Within LDA (VWN), cadmium dichloride (CdCl<sub>2</sub>) [R-3m] ((0001) plane strained biaxially by -1%) is found to have a calculated VBM–CBM gap of 3.2 eV. In the lab, unstrained CdCl2 (R-3m) shows a band gap of 6.4 eV (single crystal, near-normal-incidence reflectance). Within HSE06@PBE, Ge3 Hf1 N8 Si2 [Pm] is found to have a calculated VBM–CBM gap of 3.6 eV. Within GGA-PBE, Bi1 O6 Rb1 Zr2 [P4/mmm] (constrained to the CsBiZr<sub>2</sub>O<sub>6</sub> lattice) is found to have a calculated VBM–CBM gap of 1.9 eV. Cd2 Sn1 Ti12 Tl1 [P-6m2] was studied in GGA-PBEsol, where its calculated VBM–CBM gap equals 0.0 eV. HfZrO4 [Pc] (+1.6% uniaxial strain along [010]) was studied in GW (G0W0@PBE), where its calculated VBM–CBM gap equals 5.6 eV. Within HSE06 hybrid DFT, Bi1 Sb1 Se2 Te1 [R3m] is found to have a calculated VBM–CBM gap of 0.5 eV. When Bi1 Sb1 Se2 Te1 (alloy, R-3m) is measured, the band gap is 0.26 eV (5 K, onset of infrared transmittance). Ba1 Bi1 Mn1 P1 [I4/mmm] (-4.5% [001] uniaxial strain, lateral dimensions fixed) was studied in GGA-PBE (remark: not the ground state), where its calculated VBM–CBM gap equals 0.0 eV. Within GW (G0W0@PBE), Ge1 Si3 [R3m] is found to have a calculated VBM–CBM gap of 1.0 eV. Within PBE0, Sc2InAlO6 [R3] is found to have a calculated VBM–CBM gap of 6.2 eV. Within HSE06@PBE, t-hafnium(IV) oxide (+2% [001] uniaxial strain, lateral dimensions fixed) is found to have a calculated VBM–CBM gap of 6.5 eV. Measurements on unstrained HfO2 (monoclinic, P21/c) find a band gap of 5.7 eV. Within r2SCAN meta-GGA, C4 Nb3 Ta1 [P-6m2] is found to have a calculated VBM–CBM gap of 0.0 eV. Within GGA-PBEsol, Mg2Cd3Te5 [R3m] (-1% uniaxial strain along [0001]) is found to have a calculated VBM–CBM gap of 1.1 eV. In experiments on Cd0.6Mg0.4Te (alloy, F-43m), the band gap is 2.35 eV (film, 5 K).